First-principles data

[GW (G0W0@HSE06)] KMg4Sb3 (space group P4/mmm), at 2 GPa: calculated band gap Eg = 1.2 eV
[HSE] KNaCdSnS4 (space group I-4, no. 82): calculated band gap Eg = 3.1 eV
[HSE] NbN (space group I41md, no. 109): calculated band gap Eg = 0.8 eV [experiment: NbN (Fm-3m): band gap 0 eV (a metal, no gap)]
[r2SCAN-L] Au3Ag (space group Pmm2, no. 25), under 1.5 GPa pressure: calculated band gap Eg = 0.0 eV
[HSE] LaMo5 (space group P4/mmm): calculated band gap Eg = 0.0 eV
[DD-RSH-CAM] Zn2PN3 (space group Cmc21), +2% uniaxial strain along [100], other dimensions held: calculated band gap Eg = 4.8 eV [experiment: unstrained Zn2PN3 (Cmc21): band gap 3.8 eV (powder, 295 K, diffuse reflectance)]
[HSE] BaZn2GeAl (space group I4mm), on the lattice of BaZn2GeSi: calculated band gap Eg = 0.0 eV
[GGA-PBEsol] Ti3P4 (space group Pnma): calculated band gap Eg = 0.0 eV
[HSE] Sn2PbGeSe8 (space group P2/m), +4.5% shear strain between [100] and [010]: calculated band gap Eg = 0.0 eV
[SCAN0] fluorite-type BaF2, relaxed from the fluorite structure: calculated band gap Eg = 9.8 eV [experiment: band gap 10.59 eV]
[r²SCAN] Mg4CuAl (space group I422, no. 97): calculated band gap Eg = 0.0 eV
[r²SCAN] CuNbO3 (space group C2/m, no. 12): calculated band gap Eg = 1.2 eV [experiment: band gap 2.0 eV (approximate value)]
[AM05] RbCd4P2As (space group P4/mmm, no. 123): calculated band gap Eg = 0.3 eV
[HSE] L12 Pd3Sn, +0.75% biaxial strain parallel to (111): calculated band gap Eg = 0.0 eV
[r²SCAN] CuPt-ordered InGaP2 (space group R3m): calculated band gap Eg = 1.1 eV [experiment: band gap 1.8 eV (CuPt-ordered, 298 K, approximate, spontaneously ordered sample)]
[vdW-DF3-opt1] PdAg2Br6 (space group P-31m): calculated band gap Eg = 0.0 eV
[r²SCAN] Ga3Al5 (space group Cmmm): calculated band gap Eg = 0.0 eV
[WC] TiGeO4 (space group P-421m): calculated band gap Eg = 1.3 eV
[HISS] Pt2CuAl (space group Cmmm): calculated band gap Eg = 0.0 eV
[HSE] monoclinic Ga2O3: calculated band gap Eg = 4.1 eV [experiment: band gap 4.85 eV (beta, monoclinic)]
[optB88-vdW] SrSc2O4 (space group C2/m): calculated band gap Eg = 3.2 eV
[HSE] NbPdGe (space group I4/mmm, no. 139): calculated band gap Eg = 0.0 eV
[r²SCAN] K2CdSiSe4 (space group I-42m, no. 121): calculated band gap Eg = 1.3 eV
[MS-B86bl] BaSr3Li4Sb4 (space group C2/m, no. 12): calculated band gap Eg = 1.0 eV